Simulation summary

| compound | space group | case | method | remark | result | measured |
|---|---|---|---|---|---|---|
| BaSrAu₁₀ | P6/mmm | -0.8% uniaxial strain parallel to [0001] | PBEsol+D3(BJ) | - | DOS within ~0.4 eV of EF 0.380 states/eV per atom | - |
| SmPd₂Ga₂ | I4/mmm | (110) biaxial strain, ε = +2% | SevenNet-l3i5 (machine-learned potential) | doubtful: it relaxed to a cell whose proportions differ from the given one's by over 8% | V/N 19.5 Å³/atom | unstrained SmPd2Ga2 (I4/mmm): volume 18.52 Å³/atom (298 K, diffraction) |
| alpha-quartz silica | - | -1% uniaxial strain parallel to [0001] | DFT-PBE | - | strain energy 0.421 meV per atom; uniaxial stress (tension positive) -1.073 GPa | - |
| rock salt indium phosphide | - | - | DFT-PBEsol | without LO-TO splitting | highest optical phonon frequency at Γ 174 1/cm | InP (zinc blende, F-43m): highest zone-centre phonon 305 cm⁻¹ (single crystal, 300 K, Raman scattering) |
| HfV4C3 | P63/mmc | at 7.5 GPa | GFN1-xTB (tight binding) | doubtful: it relaxed to a cell whose proportions differ from the given one's by over 8% | V/N 10.4 Å³/atom | - |
| GeSn₂N₄ | Pm | - | DFT-PBEsol | - | me* 0.14 m_e | - |
| scandium oxysulfide | I4/mmm | - | DFT-r2SCAN | - | V/N 14.1 Å³/atom | Sc2O2S (P63/mmc): volume 13.43 Å³/atom (diffraction) |
| wurtzite cadmium sulfide | - | +2% uniaxial strain parallel to [11-20] | PET-MAD-S 1.6 (machine-learned potential) | - | strain energy 1.309 meV per atom; uniaxial stress (tension positive) 0.876 GPa | - |